{"compound": "monoclinic In₄AlGaP₂As₄", "space_group": "Cm", "system": "+0.75% isotropic strain within the (001) plane", "method": "r2SCAN meta-GGA", "remark": "without LO-TO splitting", "ω_max(Γ) [cm-1]": 351}
{"compound": "trigonal ordered HgS₀.₂₅Se₀.₂₅Te₀.₅", "space_group": "P3m1", "method": "r2SCAN meta-GGA", "remark": "without LO-TO splitting", "ω_max(Γ) [cm-1]": 241}
{"compound": "monoclinic Ba₄PI₄Br", "space_group": "C2/m", "system": "-0.8% isotropic strain within the (100) plane", "method": "GGA-PBEsol", "remark": "without LO-TO splitting", "ω_max(Γ) [cm-1]": 195}
{"compound": "orthorhombic BN", "space_group": "Fmm2", "system": "+3.6% shear, axes [001] and [010]", "method": "rVV10", "remark": "without LO-TO splitting", "ω_max(Γ) [cm-1]": 1323, "observed": "unstrained BN (hexagonal, AA' stacking, P63/mmc): highest zone-centre phonon = 1367 cm⁻¹ (infrared spectroscopy)"}
{"compound": "tetragonal NbTiSi", "space_group": "I4/mmm", "method": "PET-OMat-S (machine-learned potential)", "remark": "without LO-TO splitting", "ω_max(Γ) [cm-1]": 382}
{"compound": "rhombohedral ordered In₀.₅Ga₀.₅P", "space_group": "R3m", "method": "GGA-PBEsol", "remark": "without LO-TO splitting", "ω_max(Γ) [cm-1]": 365, "observed": "In0.5Ga0.5P (alloy, F-43m): highest zone-centre phonon = 372 cm⁻¹ (infrared transmission)"}
{"compound": "tetragonal Al₄CN₂O", "space_group": "I-42m", "system": "pressurized to 6 GPa", "method": "r2SCAN meta-GGA", "remark": "without LO-TO splitting", "ω_max(Γ) [cm-1]": 870}
{"compound": "orthorhombic SnO₂", "space_group": "Ibam", "system": "pressurized to 6 GPa", "method": "PBEsol+D3(BJ)", "remark": "without LO-TO splitting", "ω_max(Γ) [cm-1]": 677, "observed": "SnO2 (rutile, P42/mnm) at ambient pressure: highest zone-centre phonon = 776 cm⁻¹ (B2g Raman)"}
{"compound": "Heusler TiNi₂Ga", "method": "PET-OMAD-S (machine-learned potential)", "remark": "without LO-TO splitting", "ω_max(Γ) [cm-1]": 250}
{"compound": "monoclinic ZrTi₂S₅Se", "space_group": "Cm", "method": "r2SCAN+rVV10", "remark": "without LO-TO splitting", "ω_max(Γ) [cm-1]": 365}
{"compound": "tetragonal LaY₂In₃", "space_group": "P4/mmm", "method": "GGA-PBEsol", "remark": "without LO-TO splitting", "ω_max(Γ) [cm-1]": 149}
{"compound": "rhombohedral ordered Ga₁.₅Al₀.₅NP", "space_group": "R3m", "method": "PET-OMat-S (machine-learned potential)", "remark": "without LO-TO splitting", "ω_max(Γ) [cm-1]": 665}